First-principles data

At the SCAN0 level, chalcopyrite MgGeP2 shows a theoretical electronic band gap of 2.90 eV. Experimentally, MgGeP2 (sphalerite, F-43m) has a band gap of 2.0 eV. According to r2SCAN meta-GGA, monoclinic Y4ZrNbZn6 [C2/m] has a mean bond length between the Nb site and its 8 nearest neighbours of 2.971 Å. At the r2SCAN meta-GGA level, tetragonal BaMoO4 [I41/amd] shows a bulk modulus of 57 GPa. Measurements on BaMoO4 (scheelite, I41/a) find a bulk modulus of 56 GPa (high-pressure synchrotron powder X-ray diffraction). At the MACE-MPA-0 (machine-learned potential) level, MgBeAsH [P3m1] (on the lattice of MgBePH) shows a lowest Γ-point phonon frequency excluding acoustic modes (imaginary reported as negative) of 162.3 cm-1. According to DFT (PBEsol), tetragonal MgSe [P42/mnm] (-0.8% biaxial strain in the (100) plane) (remark: without LO-TO splitting) has a maximum zone-center phonon frequency (no LO-TO splitting) of 313 cm-1. At the DFT (PBEsol) level, rhombohedral Au2CuSn [R3m] shows a Debye temperature from elastic constants of 119.1 K. At the DFT (PBEsol) level, rhombohedral SrCaNBr [R-3m] (on the lattice of SrCaNI) (remark: without LO-TO splitting) shows a maximum zone-center phonon frequency (no LO-TO splitting) of 428 cm-1. According to DFT (PBEsol), In3Al2NSb4 [R3m] has an average volume per atom of 28.2 A^3/atom. At the DFT (PBEsol) level, monoclinic Cd2MgHg2ZnS6 [Cm] (-1% biaxial strain in the (001) plane) (remark: without LO-TO splitting) shows a maximum zone-center phonon frequency (no LO-TO splitting) of 359 cm-1. According to HSE06 hybrid DFT, half-Heusler MgPdSb has a density of states within about 0.2 eV of the Fermi energy of 0.352 states/eV per atom and a mean carrier speed at the Fermi energy of 9.528 10⁵ m/s. At the DFT (PBEsol) level, Zn4S2SeTe [I-4] shows a reciprocal of the direction-averaged inverse hole effective mass of 0.306 mₑ, a shear modulus (VRH average) of 30.01 GPa, an aggregate Young's modulus Y (VRH) of 78.28 GPa, a C11 of 91.80 GPa and a C12 of 53.67 GPa. At the HSE06 hybrid DFT level, monoclinic Hg2Zn4TeSSe4 [C2] (+2.4% shear strain between [100] and [010]) (remark: without LO-TO splitting) shows a maximum zone-center phonon frequency (no LO-TO splitting) of 285 cm-1. At the QSGW level, cubic TiRuAl2 [F-43m] shows a theoretical electronic band gap of 0.81 eV. At the DFT (PBEsol) level, cubic LiZrCu4 [F-43m] shows a ν (Hill average) of 0.306, a longitudinal sound speed in the polycrystalline material of 5.260 km/s, a vt (polycrystal) of 2.781 km/s and a Debye temperature from elastic constants of 388.2 K. At the HSE06 hybrid DFT level, tetragonal CaZr2Co2 [I4/mmm] shows an enthalpy of formation of 0.23 eV per atom. According to SevenNet-0 (machine-learned potential), hexagonal Zr4InO2S [P-6m2] has a bulk modulus of 135 GPa.